First-principles data

Formula & Space group & Case & observed & Functional & Remark & Result \\
\hline
orthorhombic PbHfO$_3$ & Ima2 & - & PbHfO3 (perovskite, Pbam): band gap 3.4 eV (optical measurement) & PBEsol & - & calculated electronic band gap 2.0 eV \\
VS & Cm & on the lattice of NbS & - & HSE12s & doubtful & calculated electronic band gap 0.5 eV \\
ceria (CeO$_2$) & Fm$\bar{3}$m & +1.5% equibiaxial strain in (111), other strain components zero & unstrained CeO2 (cubic fluorite, Fm-3m): smallest direct gap 3.27 eV (powder, UV-vis absorption) & PBEsol+D3(BJ) & - & calculated E$_g$ (direct) 2.012 eV \\
triclinic YInSiGeO$_7$ & P1 & - & - & TASK & - & hole effective mass m$_h$* harmonically averaged over directions 2.376 m_0 \\